DFT results

Within DFT-PBEsol, Sc2CuAgSn2S6 (Cm) (-1% uniaxial strain along [100]) (remark: doubtful) is found to have a mean electronic relative permittivity of 12.57 and a long-wavelength refractive index (mean over directions) of 3.545. Within DFT-PBEsol, CsFeF6 (R-3m) is found to have an elastic constant C44 of 2.75 GPa, a largest spin moment on one atom of 2.240 μB, a Poisson's ratio (Hill average) of 0.328, a longitudinal speed of sound in a polycrystal of 2.394 km/s, a transverse speed of sound in a polycrystal of 1.212 km/s and an elastic Debye temperature of 156.5 K. Within DFT-PBEsol, RuCo2GeSi2 (P4mm) is found to have a formation energy of -0.4 eV/atom. Within PET-OMat-S (machine-learned potential), HfMo2Si2C5 (R3m) (remark: without LO-TO splitting) is found to have a highest zone-center phonon of 810 cm-1. Within DFT (LDA), ScPtIn (P-62m) is found to have a density of states within about 0.2 eV of the Fermi level of 0.689 states/eV per atom. moissanite-6H (carborundum) (-1% biaxial strain in the (10-10) plane) was studied in DFT-PBEsol (remark: without LO-TO splitting), where its highest zone-center phonon equals 954 cm-1. In the lab, unstrained SiC (3-layer polytype, F-43m) shows a highest zone-centre phonon of 795 cm⁻¹ (Raman). Within DFT-r2SCAN, Zr5Co (P4/mmm) (+1.5% shear strain between [100] and [001]) (remark: without LO-TO splitting) is found to have a highest zone-center phonon of 206 cm-1. NbNiSi (P-62m) was studied in optB86b-vdW, where its formation energy equals -0.6 eV/atom. Within r2SCAN+D3(BJ), ordered Zr0.5Ti0.5S3 (Pm) (+5.4% shear strain between [010] and [001]) is found to have a mean distance to the nearest neighbour of 2.285 Å, a shortest distance from Zr to its first shell of neighbours of 2.562 Å and a longest distance from Zr to its first shell of neighbours of 2.706 Å. ZnGa2SiAs2P2 (Fmm2) was studied in SCAN+rVV10, where its volume equals 21 Å³/atom. V6Mo3ZnW2 (Immm) was studied in DFT-HSE06, where its formation energy equals -0.1 eV/atom. Within CHGNet 0.3.0 (machine-learned potential), Hf3BN2 (Immm) (-1.5% biaxial strain in the (001) plane) is found to have a volume of 12 Å³/atom. Within B3PW91, Cu2GaBTe4 (I-4) (+1% uniaxial strain along [100]) is found to have a computed band gap of 2.0 eV. HfRuTe (F-43m) was studied in HSE12, where its computed smallest direct gap equals 1.004 eV. Within revTPSS, NbCuZn (P-6m2) is found to have a density of states within about 0.2 eV of the Fermi level of 0.630 states/eV per atom and a mean Fermi velocity of 3.309 10⁵ m/s. MnPt5 (Cmmm) was studied in AM05, where its density of states within about 0.2 eV of the Fermi level equals 1.087 states/eV per atom, its spin polarisation near the Fermi level equals 21.26 % and its largest spin moment on one atom equals 3.685 μB. Within SevenNet-l3i5 (machine-learned potential), In3TePS (P3m1) is found to have an elastic constant C44 of 25.36 GPa, a Poisson's ratio (Hill average) of 0.316, a longitudinal speed of sound in a polycrystal of 3.732 km/s, a transverse speed of sound in a polycrystal of 1.938 km/s and an elastic Debye temperature of 222.7 K. Mn5Hg3S8 (P3m1) was studied in DFT-r2SCAN (remark: not the ground state), where its largest spin moment on one atom equals 4.480 μB. Ta3Pd2 (I4/mmm) was studied in PBEsol+SOC (remark: doubtful: it includes the strain energy of another functional's geometry), where its formation energy equals -0.3 eV/atom. Within DFT-HSE06, LaMoN3 (Pmc21) (+0.8% uniaxial strain along [010]) is found to have a computed band gap of 1.7 eV. BaZnSiGe2 (I4mm) was studied in PET-OMat-S (machine-learned potential), where its lowest optical phonon at the zone centre (negative if imaginary) equals 90.05 cm⁻¹. Within rev-vdW-DF2, cubic silicon diphosphide is found to have a density of states within about 0.4 eV of the Fermi level of 0.123 states/eV per atom. LiSr2AuO4 (P4/mmm) was studied in M11-L, where its hole mass (harmonic mean over directions) equals 1.651 m_e. Ti3W5 (Cmmm) was studied in BLYP, where its density of states within about 0.2 eV of the Fermi level equals 1.254 states/eV per atom.